Simulation summary

[DFT (PBEsol)] (001)-oriented TiN surface, 4.2-Å-thick slab (remark: doubtful: it includes the strain energy of another functional's geometry): surface energy γ = 1.65 J m-2
[DFT (LDA)] (010)-oriented Ta2O5 surface (Cmmm, #65), 19.5-Å-thick slab: electron affinity (EA) = 5.11 eV [observed: Ta2O5 (phase not stated): electron affinity 3.3 eV]
[DFT (PBEsol)] ReO3 (R-3m): density of electronic states g(E) within roughly 0.4 eV on either side of the Fermi level = 0.208 states/eV per atom
[DFT (r2SCAN)] Mo2Re (Fmmm, #69): density of electronic states g(E) within roughly 0.2 eV on either side of the Fermi level = 0.811 states/eV per atom, mean magnitude of the group velocity on the Fermi surface = 6.910 10⁵ m/s
[DFT (LDA)] Zn2NCl (P3m1, #156), ultrathin sheet, 1L nanosheet (remark: doubtful): electron affinity (EA) = 3.91 eV
[DFT (PBE)] (100)-oriented ordered Hf0.5Ti0.5O2 surface (C2/m, #12), 15.1-Å-thick slab (remark: doubtful: it includes the strain energy of another functional's geometry): surface energy γ = 0.89 J m-2
[DFT (PBEsol)] (111)-oriented Fe surface (Fm-3m, #225), 15.7-Å-thick slab (remark: doubtful): surface energy γ = 3.10 J m-2 [observed: Fe (phase not stated): mean surface energy 2.1 J/m² (generally measured just below melting point)]
[DFT (r2SCAN)] (110)-oriented CuSn4 surface (Ccce, #68), 8.3-Å-thick slab (remark: doubtful): density of electronic states g(E) within roughly 0.2 eV on either side of the Fermi level = 0.326 states/eV per atom
[DFT (PBE)] Ga3AlN2As2 (P3m1), Mg substituting for Al, 1 in 4: density of electronic states g(E) within roughly 0.4 eV on either side of the Fermi level = 0.164 states/eV per atom
[DFT (LDA)] NbWHfTiO8 (Pm, #6): density of electronic states g(E) within roughly 0.4 eV on either side of the Fermi level = 0.402 states/eV per atom, mixing energy relative to NbWTi2O8 and NbWHf2O8 in the Pm structure = 4.493 meV/atom
[HSE06@PBE] (11-20)-oriented ordered ZnS0.5Se0.5 surface (R3m, #160), 5.9-Å-thick slab: VBM depth below vacuum = 6.60 eV
[DFT (r2SCAN)] Rh2NiPtPb8 (P422): cell volume per atom = 22.4 Å³ per atom
[DFT (PBE)] Sr2TiRuO6 (P4/mmm), neutral O vacancy (next to 2 Ti), 30-atom cell: average outward displacement of the defect's nearest neighbors = 0.093 Å, maximum atomic displacement in the host lattice = 0.331 Å
[DFT (PBEsol)] Cd2HgZnS4 (Amm2, #38) (remark: doubtful): static dielectric constant κ = 12.6
[r2SCAN+rVV10] Cu2Sb (P4/nmm), Ag substituting for Cu (12-fold site), under -1.5% of biaxial strain in the (001) plane, 1 in 16: density of electronic states g(E) within roughly 0.4 eV on either side of the Fermi level = 0.289 states/eV per atom
[DFT (PBE)] BaSrHfTiO6 (F-43m, #216), neutral hafnium-site vacancy, cell size N_atoms = 40 (remark: doubtful: the moment doesn't fit the electron count, so bands are partly filled on this k-mesh): net magnetic moment of the simulation cell (spin only) = 3.333 μ_B, max. atomic spin moment ms = 0.312 μ_B
[DFT (PBEsol)] TiO2-II, niobium replacing titanium, 25% Nb substitution: net magnetic moment of the simulation cell (spin only) = 0.992 μ_B, max. atomic spin moment ms = 0.289 μ_B
[DFT (r2SCAN)] (110)-oriented AuInSn2 surface (P4/mmm, #123), 7.3-Å-thick slab (remark: doubtful: it includes the strain energy of another functional's geometry): surface energy γ = 0.32 J m-2
[DFT (PBE)] (11-20)-oriented ordered Hf0.5Zr0.5 surface (P-6m2, #187), 8.0-Å-thick slab: WF = 3.15 eV
[PBE0] tetragonal PbWO4: calculated max. energy gap near EF = 5.049 eV, calculated gap between the highest occupied and lowest unoccupied levels = 5.049 eV [observed: optical gap 4.3 eV (exciton peak from polarized reflectivity)]
[HSE06@PBE] ordered Mg0.5Zn0.5Cl2 (C2/m, #12), ultrathin sheet, 1L nanosheet: calculated energy gap = 6.06 eV
[PBE+D3(BJ)] BO2N (Pmm2), sheet, 2 layers (remark: doubtful): WF = 7.54 eV
[DFT (LDA)] (010)-oriented TaWMo2 surface (Cmm2, #35), 4.6-Å-thick slab: WF = 4.46 eV
[PBE+D3(BJ)] ordered W0.25Mo0.75S2 (Cm, #8), ultrathin sheet, 2L (remark: doubtful): VBM depth below vacuum = 5.30 eV